Simulation summary

Within PBEsol, monoclinic Fe1 Pb2 Si2 Ta1 (C2/m, monoclinic) is found to have an atomic volume of 18.4 A^3/atom.
When In1 Na1 Te2 (I4/mcm) is measured, the volume is 31.53 Å³/atom (diffraction). tetragonal In1 Na1 Te2 (I4/mcm, tetragonal) was studied in PET-OMat-S (machine-learned potential), where its atomic volume equals 32.3 A^3/atom.
As measured, unstrained SiC (P3m1) has a volume of 10.35 Å³/atom (diffraction). Within PET-OMat-S (machine-learned potential), 14H-SiC (P3m1) (+2% biaxial strain in the (0001) plane) is found to have an atomic volume of 10.9 A^3/atom.
Within PBEsol, orthorhombic La2 O5 Ti1 (Pnma, orthorhombic) (+2% biaxial strain in (001), no Poisson relaxation) is found to have a m_h* (harmonic average over directions) of 2.718 m0, a total energy per atom referenced to zero strain of 10.32 meV atom⁻¹ and a ⟨σ_∥⟩ (tension positive) of 5.237 GPa.